Calculated properties

tetragonal SrCuO2, +2.25% axial strain in the [100] direction; PBEsol; lowest ω_opt(Γ) (< 0 if imaginary): 144.8 cm^-1
Pt4AgCu5 (space group Pmmm); MACE-MPA-0 (machine-learned potential); E_f: -0.10 eV/atom
BaPb2O3 (space group Immm); r2SCAN; E_f: -1.61 eV/atom
Ba2CrNbSO5 (space group I4mm); r2SCAN (remark: not the ground state); calculated band gap: 1.58 eV
MoP (space group P-6m2), shear strain of +2.4% between the [11-20] and [0001] directions; PBEsol; lowest ω_opt(Γ) (< 0 if imaginary): 389.6 cm^-1
MgGeN2 (space group R3m); LDA; calculated band gap: 0.28 eV [experimental value: MgGeN2 (Pna21): band gap = 4.28 eV (film, optical transmittance)]
ZrPtAg (space group I4mm); HISS; elastic stiffness constant C13: 101.3 GPa; elastic stiffness constant C33: 243.3 GPa; elastic stiffness constant C44: 70.51 GPa; VRH Poisson's ratio: 0.316
Ta2SiP (space group P4mm); r2SCAN; ρ: 11.24 g/cm3; ⟨dNN⟩: 2.591 Å; lattice parameter a: 3.369 Å; c lattice constant: 5.478 Å; mean distance d_avg of the 14 nearest atoms from the Ta site: 2.940 Å
Ti4MgC2P (space group P-6m2); HISS; DOS near EF (about ±0.2 eV): 0.427 states/eV per atom
ordered SrMgSi0.5Ge0.5 (space group Pmc21); r2SCAN; ρ: 3.515 g/cm3; ⟨dNN⟩: 2.947 Å; lattice parameter a: 4.609 Å; b lattice parameter: 8.498 Å; c lattice constant: 7.828 Å; mean interatomic distance between silicon and its 9 nearest neighbouring atoms: 3.104 Å
Ag2ZnSnTe4 (space group I-4); r2SCAN (remark: without LO-TO splitting); highest optical phonon frequency at Γ: 180 cm^-1
Ba2SrMgO (space group P4/mmm); r2SCAN; ρ: 4.001 g/cm3; ⟨dNN⟩: 2.934 Å; lattice parameter a: 5.710 Å; c lattice constant: 5.125 Å; mean interatomic distance between barium and its 2 nearest neighbouring atoms: 2.855 Å; mean interatomic distance between strontium and its 2 nearest neighbouring atoms: 2.562 Å
MgZn2Te3 (space group P-3m1); PBEsol; volume per atom: 23.8 A^3/atom
CsRbAgSb (space group Ama2), ε_biax = +3% in the (001) plane; PBEsol (remark: doubtful); static dielectric constant ε0: 13.4
GaBi (space group Fm-3m); r2SCAN; DOS near EF (about ±0.2 eV): 0.558 states/eV per atom; average vF: 12.45 10⁵ m/s
Na2CaSiSe4 (space group I-42m); PBEsol; volume per atom: 23.3 A^3/atom
Co2Pt2NiAl (space group P4mm); LDA+SOC; DOS near EF (about ±0.2 eV): 1.062 states/eV per atom; maximum site-projected spin moment: 1.753 Bohr magnetons; max. abs. orbital moment on a single atom: 0.071 Bohr magnetons
CaRuCuSi2 (space group I-4m2); MACE-MPA-0 (machine-learned potential); arithmetic mean of the Voigt and Reuss shear moduli: 50.27 GPa; VRH-averaged elastic modulus E: 130.4 GPa; elastic stiffness constant C11: 157.4 GPa; elastic stiffness constant C12: 61.59 GPa; elastic stiffness constant C13: 90.30 GPa; elastic stiffness constant C33: 177.1 GPa
ZrPtPdZn (space group I-4m2); PBEsol; E_f: -0.80 eV/atom
Ba2N2H (space group C2/c), +2% biaxial strain in the (001) plane; vdW-DF2; volume per atom: 22.9 A^3/atom
H2P2ZrO6 (space group P-3); SevenNet-0+D3(BJ) (machine-learned potential); volume per atom: 12.8 A^3/atom [experimental value: H2P2ZrO6 (P-3m1): volume = 12.89 Å³/atom (diffraction)]
In2ZrCl6 (space group P-3m1); r2SCAN; average high-frequency dielectric constant: 3.840; zero-frequency electronic refractive index (directional average): 1.960
ordered EuCuSi0.5Ge0.5 (space group P-6m2); PBEsol; lowest ω_opt(Γ) (< 0 if imaginary): 78.48 cm^-1
Tl2ZrF6 (space group P-3m1), ε_biax = +2% in the (0001) plane; vdW-DF2; calculated band gap: 5.11 eV